First-principles data

- Mg3Ti3In2 intermetallic [Amm2, No. 38]: PET-OMat-S (machine-learned potential) bulk modulus 62 GPa
- LiBC4N4 [P-43m, No. 215]: r²SCAN lattice constant a 5.490 Å, density 1.223 g/cm³, mean distance to the nearest neighbour 1.280 Å; vs experiment: a = 5.476 Å (cubic), density 1.228 g/cm³ (cubic, calculated from X-ray cell)
- MoMn2Al intermetallic [Fm-3m, No. 225], -4.5% biaxial strain in the (001) plane, other dimensions held: GGA-PBEsol (remark: without LO-TO splitting) top optical phonon 424 cm-1
- zirconium tungsten oxide ZrWO4 [Pc, No. 7]: r²SCAN volume 11.1 Å³/atom
- wurtzite BAs, -0.5% biaxial strain in the (10-10) plane: GFN1-xTB (tight binding) energy relative to the unstrained cell 0.827 meV/atom, mean in-plane stress, positive in tension -2.044 GPa
- BeMn3S4 [Cm]: GGA-PBEsol density 3.535 g/cm³, mean distance to the nearest neighbour 2.219 Å, lattice constant a 6.126 Å, lattice constant b 3.656 Å, lattice constant c 12.67 Å, β of the conventional cell 90.19 °
- lithium titanium tin oxide Li4TiSnO6 [C2/m, No. 12]: WC volume 10.0 Å³/atom
- A15 Ti3Pt, -1% biaxial strain in the (111) plane: MS2 theoretical band gap 0.00 eV; vs experiment: unstrained Ti3Pt (Pm-3n): band gap 0 eV (a metal, no gap)